{"formula": "scheelite-type calcium molybdate", "sg": "I4_1/a", "experiment": "highest zone-centre phonon = 877 cm⁻¹ (Raman spectroscopy)", "xc": "DFT (PBEsol)", "remark": "without LO-TO splitting", "maximum zone-center phonon frequency (no LO-TO splitting) [cm⁻¹]": 873}
{"formula": "InBPSb", "sg": "P3m1", "xc": "DFT (PBEsol)", "remark": "without LO-TO splitting", "maximum zone-center phonon frequency (no LO-TO splitting) [cm⁻¹]": 658}
{"formula": "ZrSiC2", "sg": "P3m1", "xc": "DFT (LDA)", "remark": "without LO-TO splitting", "maximum zone-center phonon frequency (no LO-TO splitting) [cm⁻¹]": 774}
{"formula": "LiCu2Ge", "sg": "Fm-3m", "xc": "DFT (PBEsol)", "remark": "without LO-TO splitting", "maximum zone-center phonon frequency (no LO-TO splitting) [cm⁻¹]": 411}
{"formula": "AlB2-type zirconium diboride", "xc": "DFT (PBE)", "remark": "without LO-TO splitting", "maximum zone-center phonon frequency (no LO-TO splitting) [cm⁻¹]": 768}
{"formula": "NiB", "sg": "Cmcm", "case": "+3% biaxial strain in the (001) plane", "xc": "DFT (r2SCAN)", "remark": "without LO-TO splitting", "maximum zone-center phonon frequency (no LO-TO splitting) [cm⁻¹]": 802}
{"formula": "rock salt zirconium nitride", "xc": "DFT (PBEsol)", "remark": "without LO-TO splitting", "maximum zone-center phonon frequency (no LO-TO splitting) [cm⁻¹]": 502}
{"formula": "YP (yttrium phosphide)", "sg": "Fm-3m", "xc": "DFT (PBEsol)", "remark": "without LO-TO splitting", "maximum zone-center phonon frequency (no LO-TO splitting) [cm⁻¹]": 256}